Calculations on a free-standing 2D crystal of monoclinic ZrSnS$_4$ (No. 10) (1L) with r2SCAN+D3(BJ) yield an IP of 6.91 eV.
With PBEsol, we obtain for the K2NiF4-type Ba$_2$PbO$_4$(001) surface (13.3 Å thick film) an IP of 4.05 eV.
Calculations on the rhombohedral ordered Mg$_{0.5}$Zn$_{0.5}$Te(11$\bar{2}$0) surface (No. 160) (6.6 Å thick film) with HSE06@PBE yield an IP of 5.91 eV.
With PBEsol, we obtain for the cubic C(111) surface (No. 227) (H-terminated 12.3 Å slab) an IP of 3.51 eV.
With PBE0@PBE, we obtain for a sheet of Sn2PtS2Se4 (Cm) (2 layers) (remark: doubtful) an IP of 6.56 eV.
With LDA, we obtain for the (110) surface of zinc-blende BP (F-43m) (9.6 Å film) an IP of 5.70 eV.
With rev-vdW-DF2, we obtain for a sheet of ZrI2 (Pmn21) (1 layer) an IP of 4.36 eV.
With PBEsol, we obtain for the (110) surface of Ga2SeS (Pmn21) (10.4 Å film) an IP of 5.69 eV.
Calculations on the rocksalt NiO(001) surface (4.1 Å thick film) with r2SCAN (remark: not the ground state) yield an IP of 3.77 eV. Experiment gives NiO (Fm-3m) an ionisation energy of 5.4 eV.
Calculations on the rhombohedral ZnSiN$_2$(11$\bar{2}$0) surface (No. 160) (4.6 Å thick film) with PBEsol yield an IP of 5.61 eV.
With PBE, we obtain for the (010) surface of HfVO4 (Pc) (9.9 Å film) an IP of 4.69 eV.
Calculations on a free-standing 2D crystal of 2H-WS$_2$ (3 ML) with rev-vdW-DF2 yield an IP of 5.43 eV. When WS2 (R3m) is measured, the ionisation energy is 5.74 eV (film, 1 layer).
With r2SCAN, we obtain for the (11-20) surface of PbSb2O6-type CaSb2O6 (P-31m) (10.5 Å film) an IP of 7.54 eV.
With PBE, we obtain for the (11-20) surface of CdZnSe2 (R3m) (16.8 Å film) an IP of 5.65 eV.
With HSE06, we obtain for a free-standing 2D crystal of rhombohedral BiSbI$_6$ (No. 146) (1L) an IP of 6.69 eV.
With RPBE+D3, we obtain for the monoclinic GeSi$_2$N$_4$(001) surface (No. 11) (13.6 Å thick film) an IP of 5.75 eV.
Calculations on the w-BN(11$\bar{2}$0) surface (10.2 Å thick film) with r2SCAN yield an IP of 6.94 eV.
Calculations on the tetragonal ordered Sn$_{0.5}$Ge$_{0.5}$O$_2$(001) surface (No. 113) (12.2 Å thick film) with r2SCAN yield an IP of 6.12 eV.
With HSE06@PBE, we obtain for the (110) surface of zinc-blende AlAs (F-43m) (8.1 Å film) an IP of 5.77 eV. In experiments on AlAs (F-43m), the ionisation energy is 6 eV.
Calculations on a sheet of H2CdO2 with PBEsol yield an IP of 4.31 eV.
Calculations on the Sr2PbO4-type Cd$_2$SnO$_4$(010) surface (14.9 Å thick film) with HSE06@PBE yield an IP of 7.12 eV.
With PBEsol, we obtain for the (10-10) surface of wurtzite LiBr (P63mc) (3.6 Å film) an IP of 7.22 eV.
With revPBE, we obtain for a free-standing 2D crystal of AlB$_3$N$_4$ an IP of 5.63 eV.
Calculations on the rhombohedral GaBN$_2$(11$\bar{2}$0) surface (No. 160) (5.8 Å thick film) with PBEsol yield an IP of 5.40 eV.
With PBEsol+D3(BJ), we obtain for the β-Si$_3$N$_4$(0001) surface (7.2 Å thick film) an IP of 5.66 eV.
With PBE+D3, we obtain for a sheet of Sb2SSeTe (R3m) (2 layers) (remark: doubtful) an IP of 5.97 eV.
With PBEsol+D3, we obtain for a free-standing 2D crystal of α-SnO (3 ML) an IP of 4.21 eV. When SnO (P4/nmm) is measured, the ionisation energy is 4.65 eV (film, p-type, measured in air, photoelectron spectroscopy in air).
Calculations on the orthorhombic CsRbSiBrI$_5$(010) surface (No. 44) (15.9 Å thick film) with MS2 yield an IP of 5.83 eV.
With PBEsol, we obtain for the hexagonal LiIO$_3$(10$\bar{1}$0) surface (No. 173) (18.7 Å thick film) an IP of 6.46 eV.
With PBE+D3, we obtain for the orthorhombic Ge$_2$N$_2$O(010) surface (No. 36) (11.6 Å thick film) an IP of 6.48 eV.
Calculations on the orthorhombic ordered Ga$_{0.2}$Al$_{0.8}$As(100) surface (No. 44) (4.0 Å thick film) with PBEsol yield an IP of 5.57 eV.
Calculations on the rhombohedral ordered Al$_{0.5}$In$_{0.5}$N(11$\bar{2}$0) surface (No. 160) (4.9 Å thick film) with PBEsol yield an IP of 4.97 eV.